Computed values

With BLYP+D3, we obtain for cubic zinc telluride ((001) biaxial strain, ε<sub>∥</sub> = +2.4%, ε<sub>⊥</sub> = 0) (remark: without LO-TO splitting) an ω<sub>max</sub>(Γ) of 164 cm^-1. In experiments on unstrained ZnTe (F-43m), the highest zone-centre phonon is 176.8 cm⁻¹ (inelastic neutron scattering at room temperature). Calculations on spinel zinc indate (Fd-3m) with DFT (PBE) yield a ΔH<sub>f</sub> of -1.51 eV atom⁻¹.